Simulation summary

[PBEsol] delafossite CuGaO2 in R-3m, Zr substituting for Cu, 7.69% Zr (remark: doubtful: differences from other cells or methods may come from unequal k-meshes, smearings or other settings): largest atomic spin magnetic moment = 0.274 μ_B
[vdW-DF2] Cd3SnTe4 in I-42m, neutral Sn vacancy, 32-atom cell: largest atomic spin magnetic moment = 0.000 μ_B
[r2SCAN+rVV10] CoPtF6 in No. 148, (10-10) surface plane, thickness t = 5.8 Å: largest atomic spin magnetic moment = 2.952 μ_B
[HSE03] LiFeCl4 in No. 82: largest atomic spin magnetic moment = 4.013 μ_B
[HSE06+D3(BJ)] ZrV2SnSe8 in No. 5, 2D form, 1-layer slab: largest atomic spin magnetic moment = 1.392 μ_B
[r2SCAN] BaRuO4F in No. 12: largest atomic spin magnetic moment = 0.451 μ_B
[sX-LDA] Fe3S4 in C2/m: largest atomic spin magnetic moment = 4.253 μ_B; vs experiment: Fe3S4 (Fd-3m): ordered moment = 3.25 μB (for Fe, 10 K, neutron powder diffraction)
[LDA] OsHCl6 in C2/m: largest atomic spin magnetic moment = 0.001 μ_B
[r2SCAN] Na2SiTeO6 in R3, neutral Te vacancy, 40-atom cell: largest atomic spin magnetic moment = 0.726 μ_B
[PBEsol] Cs2LiMnH6 in P-3: largest atomic spin magnetic moment = 2.051 μ_B
[HISS] Ba2Fe2OSe2F2 in No. 139: largest atomic spin magnetic moment = 3.523 μ_B
[TASK] UMnO4 in Imma: largest atomic spin magnetic moment = 4.403 μ_B
[AM05+U] Sr2CuSi2O7 in P-421m: largest atomic spin magnetic moment = 0.781 μ_B
[r2SCAN] Mg3MoN4 in No. 12, neutral vacancy on the N sublattice (site 2 of 3), supercell of 48 atoms (remark: doubtful: differences from other cells or methods may come from unequal k-meshes, smearings or other settings): largest atomic spin magnetic moment = 0.491 μ_B
[r2SCAN+D3(BJ)] CuGeO3 in No. 12, 2D form, 2-layer (remark: not the ground state): largest atomic spin magnetic moment = 0.690 μ_B
[HSEsol] TiMnTe4 in No. 164, Sn-on-Ti substitution, 1 in every 4 substituted: largest atomic spin magnetic moment = 4.033 μ_B